Calculated properties

Within r2SCAN+rVV10, IrF2I2 [Cmmm, No. 65] is found to have a theoretical band gap of 0.00 eV. ZrIrNiSn [R3m] (-2.4% uniaxial strain along [11-20]) was studied in r2SCAN meta-GGA, where its theoretical band gap equals 0.00 eV. Within HSE06 hybrid DFT, LiTaO3 [Pnma] is found to have a theoretical band gap of 4.16 eV. As measured, LiTaO3 (R3c) has a band gap of 4.5 eV (UV absorption edge). Within HSE06 hybrid DFT, Rb2CaMgBi2 [P-4m2, No. 115] is found to have a theoretical band gap of 1.06 eV. Within rVV10, C22H12N2O2S [P-1, No. 2] is found to have a theoretical band gap of 0.95 eV. FeRu4In5 [P4/mmm] (at 5 GPa) was studied in MS-PBEl, where its theoretical band gap equals 0.00 eV. Ca8Pd [Fm-3m, No. 225] was studied in MS2, where its theoretical band gap equals 0.00 eV. Within r2SCAN meta-GGA, Cd2Hg2S3Se [Pm, No. 6] is found to have a theoretical band gap of 0.36 eV. Within GW (G₀W₀@r2SCAN), Ca2HfTiO6 [I4/m] (+2.4% uniaxial strain along [100], other dimensions held) is found to have a theoretical band gap of 4.77 eV. CdZnGeSe4 [I-4, No. 82] was studied in TPSS, where its theoretical band gap equals 1.10 eV. Within HSE06 hybrid DFT, Ba4PBiSe [I4mm, No. 107] is found to have a theoretical band gap of 0.77 eV. Within r2SCAN meta-GGA, Li4HF3 [Pm-3m] is found to have a theoretical band gap of 8.08 eV.